trigonal lanthanum indium aluminum selenide (La$_6$InAl$_3$Se$_{14}$) in P3
functional: HSE06
calculated smallest direct band-gap energy E$_g$,dir: 1.23 eV
calculated SOC-corrected band gap: 1.13 eV

orthorhombic rubidium zinc selenide (Rb$_2$Zn$_3$Se$_4$) in Ibam
functional: HSE06
calculated band gap: 3.02 eV

BaSr2AgCdS3F3 in P-4m2
functional: GLLB-SC
calculated ΔE$_g$ (smallest vertical gap minus band gap, GLLB-SC): 0.00 eV

rhombohedral mercury manganese oxide (HgMn$_6$O$_{13}$) in R$\bar{3}$
functional: r2SCAN+U
remark: the magnetic order is undecided
magnetization M: 0.90 μB/atom

scheelite SrWO$_4$, pH: 7
functional: a Pourbaix diagram (r2SCAN, with tabulated energies of ions and oxides)
Gibbs free energy relative to the stable Pourbaix phases at 1.23 V and pH 7: 0.02 eV atom⁻¹
dissolved plus gaseous atom fraction on an O- and H-free basis (pH = 7, E = 1.23 V): 100 %
volume ratio of oxygen-containing solid products to the parent phase at pH 7 and 1.23 V: 0.0

rhombohedral mercury titanium oxide (HgTiO$_3$) in R$\bar{3}$
functional: r²SCAN
remark: no self-trapped carrier was found
electron self-trapping energy: 0.00 eV

CsLa2Te3 in P63/mmc
functional: r2SCAN+rVV10
E$_{form}$: -1.78 eV atom⁻¹

orthorhombic niobium tungsten boride (Nb$_{11}$WB$_{12}$) in Amm2
functional: r²SCAN
calculated density: 8.17 g cm⁻³
E$_{hull}$ (compound itself excluded from the hull): -3 meV per atom
E$_{coh}$ per atom: 7.17 eV atom⁻¹
DOS at the Fermi level: 0.27 per eV per atom

tetragonal strontium yttrium zinc sulfide (SrY$_5$ZnS$_5$) in P4/nmm
functional: r²SCAN
E$_{form}$: -1.96 eV atom⁻¹

tetragonal Ba$_3$O$_2$(O$_2$) in I4mm
functional: r²SCAN
volume per atom: 20.0 Å^3/atom

Ag2SiO3 in P212121, (021) surface
functional: r²SCAN
remark: may be polar
surface energy σ: 0.87 J/m^2

monoclinic calcium zinc oxide (Ca$_3$ZnO$_4$) in P2/m
functional: r²SCAN
volume per atom: 13.4 Å^3/atom

tetragonal HfAsSe in P4/nmm
functional: r2SCAN+rVV10
magnetization M: 0.00 μB/atom

monoclinic tungsten molybdenum sulfide (WMoS$_4$) in Pc
functional: rev-vdW-DF2
E$_{form}$: -0.93 eV atom⁻¹

triclinic Ba$_2$B$_2$O$_5$ in P$\bar{1}$
functional: r²SCAN
volume per atom: 15.8 Å^3/atom

monoclinic PdSc$_{32}$Se$_{32}$S$_{15}$ in Cm
functional: r2SCANh
volume per atom: 23.1 Å^3/atom